Simulation summary

r2SCAN meta-GGA predicts that CsRbCu2SSe in Amm2 has a formation energy of -0.87 eV/atom.

WC predicts that tetragonal Al5Sn3 in P4/mmm has a density of states within about 0.2 eV of the Fermi level of 0.436 states/eV per atom.

HSE06 hybrid DFT gives orthorhombic K3Na6SbAs2O12 in I222 a density of 3.152 g/cm³, a mean distance to the nearest neighbour of 2.022 Å, a lattice constant a of 5.763 Å, a lattice constant b of 7.596 Å, a lattice constant c of 17.30 Å and a mean distance from the K site to its first shell of neighbours of 2.887 Å.

DFT (PBEsol) gives ScTiPbN in P63mc a calculated band gap of 0.00 eV.

r2SCAN meta-GGA gives BeZn2Se2Te in P3m1 (+1.5% biaxial strain in the (10-10) plane) a volume of 23.2 Å³/atom.

r2SCAN meta-GGA predicts that orthorhombic Ti2Ta2CoAl7 in Imm2 has a density of states within about 0.4 eV of the Fermi level of 0.483 states/eV per atom, a spin polarisation near the Fermi level of -7.56 % and a largest spin moment on one atom of 1.352 μB.

HSE06@PBE predicts that tetragonal ordered CdSe0.5Te0.5 in P-4m2 has a calculated smallest direct gap of 1.212 eV.

DFT-LDA predicts that Pb5Sn2Se7 in Immm (remark: doubtful: it includes the strain energy of another functional's geometry) has a formation energy of -0.55 eV/atom.

HSE12s predicts that SnGeSSe3 in P3m1 (+1.6% biaxial strain in the (0001) plane) has a calculated band gap of 0.67 eV.

r2SCAN meta-GGA gives Ca4Fe4P4CN3 in I4mm (remark: doubtful: it includes the strain energy of another functional's geometry) a formation energy of -0.78 eV/atom.

r2SCAN meta-GGA predicts that orthorhombic Y4RhTe3 in Cmmm has a formation energy of -1.39 eV/atom.

MACE-MPA-0 (machine-learned potential) predicts that A15 Mo3Ga in Pm-3n has a volume of 15.4 Å³/atom. Experimentally, it has a volume of 15.06 Å³/atom (30 K, diffraction).